SevenNet-0 (machine-learned potential) gives yttrium disilicide (YSi2) (P6/mmm, hexagonal) ([0001], [1-100] shear strain component = +2.4%) an energy relative to the unstrained structure of 0.736 meV atom⁻¹ and a shear stress component of 0.513 GPa.
r2SCAN gives tin monocarbide (SnC) (Cm, monoclinic) a cell volume per atom of 16.4 Å3/atom.
LDA gives ScRhCuAu (Pmmm, orthorhombic) a density of electronic states g(E) within roughly 0.2 eV on either side of the Fermi level of 0.139 states/eV per atom.
Measurements on unstrained SnSe2 (P-3m1) find a volume of 25.64 Å³/atom (diffraction). rev-vdW-DF2 predicts that 1T-SnSe2 (P-3m1) (-1.5% biaxial strain in the (0001) plane) has a cell volume per atom of 25.9 Å3/atom.